Calculated properties

At the r2SCAN0 level, RbBF4 (I41/amd) shows a volume of 14.7 Å³ per atom. Experimentally, RbBF4 (Pnma) has a volume of 15.61 Å³/atom (diffraction).
According to r2SCAN+rVV10, Br6 Sr1 Th1 (P$\bar{3}$1c) has a volume of 39.0 Å³ per atom.
According to r2SCAN+U+rVV10, corundum-type cobalt sesquioxide has a volume of 8.4 Å³ per atom.
At the DFT (r2SCAN) level, As1 N2 Th2 (P$\bar{3}$m1) shows a volume of 20.8 Å³ per atom.
According to hybrid DFT (HSE06), Cu3AlS3 (P-31m) has a volume of 15.7 Å³ per atom.
At the DFT (r2SCAN) level, sodium perrhenate (P$\bar{4}$3m) shows a volume of 16.5 Å³ per atom.
According to r2SCAN+rVV10, barium sulphide (Cmcm) has a volume of 30.1 Å³ per atom. When BaS (Fm-3m) is measured, the volume is 32.58 Å³/atom (diffraction).
According to r2SCAN+U, MnF3 (P312) has a volume of 11.9 Å³ per atom. Experimentally, MnF3 (C2/c) has a volume of 12.55 Å³/atom (diffraction).